Simulation summary

GGA-PBEsol run on Li2O (Fm-3m) finished: calculated E_g = 4.9 eV; vs observed: band gap 8.0 eV (single crystal)
SOGGA11-X run on InGa2Sb3 (C2221) finished: calculated E_g = 1.7 eV
AM05 run on KSbS2 (C2/c) finished: calculated E_g = 1.6 eV; vs observed: band gap 1.67 eV (polycrystal, 300 K, database entry flagged as not calculated)
RS-DDH run on KInO2 (R3m) finished: calculated E_g = 4.5 eV
PBEsol+DMFT run on Co3Ga (Fm-3m) finished: calculated E_g = 0.0 eV
GGA-PBEsol run on InAlP₂ (indium aluminum phosphide) (P3m1), ε = -2.25% along [0001], all other strain components zero finished: calculated E_g = 1.4 eV; vs observed: Al0.5In0.5P (alloy, F-43m): smallest direct gap 2.69 eV (film, 5 K)
TASK run on Ga₂AsSb (P3m1), at the lattice parameters of Al₂AsSb finished: calculated E_g = 0.0 eV; vs observed: unstrained GaAs0.5Sb0.5 (alloy, F-43m): band gap 0.81 eV
HSE run on Hf2CSn MAX phase (P63/mmc), +6.75% shear strain between [1-100] and [0001] finished: calculated E_g = 0.0 eV
r²SCAN+D4 run on Li₄AgCl₅ (lithium silver chloride) (R3m), -1% [11̄00] uniaxial strain finished: calculated E_g = 3.2 eV
HISS run on CdHg₃S₃Te (Pmn2₁) finished: calculated E_g = 1.1 eV
HSEsol run on intermetallic NiRu₃Cu₈ (P3̄m1) finished: calculated E_g = 0.0 eV
vdW-DF-C09 run on Al3In2NAs4 (Imm2) finished: calculated E_g = 0.0 eV